First-principles data

TiMnRhSn [F-43m] was studied in optB88-vdW (remark: doubtful: the gap is so narrow that the bands may be crossed or inverted), where its calculated bandgap energy equals 0.0 eV.

Ag₅Cu₃ [P4/mmm] (uniaxial [110] strain of +0.75%) was studied in DFT (PBEsol) (remark: without LO-TO splitting), where its top zone-centre optical mode equals 229 cm^-1.

Within DFT (PBEsol), HfIrGa₅ [P4/mmm] is found to have a softest optical mode frequency at q = 0 (negative if unstable) of 77.99 cm^-1, a ρ_ab (phonon-limited, 300 K) of 23.23 μΩ-cm, a c-axis ρ_e-ph at 300 K of 57.00 μΩ-cm, an electron-phonon coupling parameter of 0.777 and an electron mean free path at 300 K of 4.443 nm.

Within DFT-LDA, NiSe₂ [P-3m1] is found to have a volume per atom of 17 Å^3/atom. Experimentally, NiSe2 (Pa-3) has a volume of 17.65 Å³/atom (diffraction).

Mg2PdH4 [I4/mmm] was studied in MACE-MPA-0 (machine-learned potential), where its formation energy per atom equals -0.2 eV per atom.

Hf₂PdSi₂ [Immm] was studied in HSEsol, where its calculated bandgap energy equals 0.0 eV.

BaMgCu₂P₂ [P-3m1] (-1% isotropic strain within the (11-20) plane) was studied in r2SCAN meta-GGA, where its volume per atom equals 18 Å^3/atom.

Within HSEsol, MgYLu₂O [P4/mmm] is found to have a DOS near E_F (about ±0.2 eV) of 0.424 states/eV per atom.

Within HSE06 hybrid DFT, ordered Mg₀.₂₅Zn₀.₇₅O [P-4m2] (in the unit cell of CdZn₃O₄) is found to have a calculated bandgap energy of 2.7 eV. Measurements on Mg0.25Zn0.75O (alloy, wurtzite, P63mc) find a band gap of 3.8 eV (film, 300 K, optical absorption).

BeSe [P4/nmm] was studied in HSE06+D3, where its calculated bandgap energy equals 3.6 eV. When BeSe (F-43m) is measured, the band gap is 4.0 eV.

MnRuPdAl [F-43m] was studied in DFT-LDA (remark: not the ground state), where its net magnetic moment μ equals 1.0 μB per atom.

ordered Ba₀.₅Sr₀.₅Ag₂S₂ [C2/m] was studied in r2SCAN meta-GGA, where its harmonic average of the effective mass of holes over crystal directions equals 0.483 mₑ, its largest normal-mode wavenumber at the simulation cell's Brillouin-zone center equals 264.1 cm^-1 and its formation energy referenced to the P-3m1 phases of SrAg₂S₂ and BaAg₂S₂ equals 6.427 meV/atom.

Within r2SCAN meta-GGA, PtCuAsS₂ [Cmc2₁] is found to have a volume per atom of 18 Å^3/atom. In experiments on it, the volume is 17.45 Å³/atom (diffraction).

MnAl₅ [P-62m] was studied in SCAN, where its formation energy per atom equals -0.1 eV per atom.

Mg₂PdO₄ [Cmmm] was studied in DFT (PBEsol), where its calculated bandgap energy equals 1.6 eV.

Within HSE06 hybrid DFT, MgZn₅Se₆ [Cm] is found to have a harmonic average of the effective mass of holes over crystal directions of 0.342 mₑ and a formation energy referenced to the R3m phases of MgSe and ZnSe of 6.598 meV/atom.

ReB₂ [R-3m] (+1.6% isotropic strain within the (10-10) plane) was studied in DFT-LDA, where its DOS near E_F (about ±0.2 eV) equals 0.299 states/eV per atom.

YCo₂P₂ [I4/mmm] (-1.6% isotropic strain within the (100) plane) was studied in vdW-DF-cx, where its DOS near E_F (about ±0.2 eV) equals 0.492 states/eV per atom, its spin polarization ratio near the Fermi energy equals -11.56 % and its largest single-site spin moment (m_max) equals 0.618 μ_B.

Within DFT (PBEsol), TiAuAl₂ [P4/mmm] is found to have a softest optical mode frequency at q = 0 (negative if unstable) of 132.7 cm^-1.

Within DFT (PBEsol), Zr₂HfN [Immm] (in the unit cell of Zr₂TiN) is found to have a DOS near E_F (about ±0.2 eV) of 0.693 states/eV per atom, an average v_F of 3.445 10⁵ m/s, an unscreened plasma energy averaged over polarisation directions of 4.277 eV and a directionally averaged resistivity–mean free path product of 12.67 10⁻¹⁶ Ω m².

ordered Sc₀.₂In₀.₆Al₀.₂N [R3m] was studied in SevenNet-l3i5 (machine-learned potential) (remark: without LO-TO splitting), where its top zone-centre optical mode equals 703 cm^-1.

CdSn2O5 [Cmcm] was studied in r2SCAN meta-GGA (remark: without LO-TO splitting), where its top zone-centre optical mode equals 744 cm^-1.

Within HSE06+D3, C2BrNO [P-1] (at 1.5 GPa) is found to have a volume per atom of 17 Å^3/atom.

Within r2SCAN meta-GGA, CaAuBi [P6₃mc] is found to have a formation energy per atom of -0.8 eV per atom.